Computed values

compound	symmetry	system	experimental value	theory	remark	calculated E_g [eV]
B6NP5	Pmm2	+3% biaxial strain in the (001) plane, other dimensions held	-	DD-RSH-CAM	-	1.62
Ni₇Si	Fm-3m	+1.2% uniaxial deformation along [111]	-	DFT-PBEsol	-	0.00
1T-NbSe₂	-	-2.4% uniaxial deformation along [11-20]	unstrained NbSe2 (trigonal prismatic polymorph): band gap = 0 eV (a metal, no gap)	HSE06+D3(BJ)	-	0.00
Sr₄AgAu₂Bi	R-3m	-	-	DFT-HSE06	-	0.00
Cu2HPTe4	P1	-	-	DFT-HSE06	doubtful	0.35
Cs₂PbO₂	P-1	-	-	TPSS	-	1.96
MnPd2Pt9	P4/mmm	-	-	DFT-r2SCAN	-	0.00
AuC₂N₃	Cmcm	-	-	DFT-HSE06	-	3.42
Ag2GeS3	Cc	-3% biaxial strain in the (001) plane	Ag2GeS3 (Cmc21): optical gap = 2.04 eV (extrapolated as for an indirect gap, at an unstated temperature, by diffuse reflectance, on a polycrystalline sample)	MN15	-	3.06
Ru₂Pt₂PdMn₂Ni	C2/m	-	-	DFT (LDA)	-	0.00
C54 TiGe₂	-	+3% uniaxial deformation along [010]	unstrained TiGe2 (Fddd): band gap = 0 eV (metallic, no gap)	DFT-r2SCAN	-	0.00
MgLaNi₂Ga₂	P-3m1	-	-	DFT-HSE06	-	0.00
Fe2AlB2	Cmmm	+3.6% shear strain between [100] and [001]	unstrained Fe2AlB2 (Cmmm): band gap = 0 eV (metallic, no gap)	TASK	-	0.00
Ge2SnS3	Pmmn	-	-	LAK	-	0.97
Mg2SbAs3	Cmc21	-	-	mTASK	-	1.36
MgZnSn2As4	C2	-	-	WC	-	0.16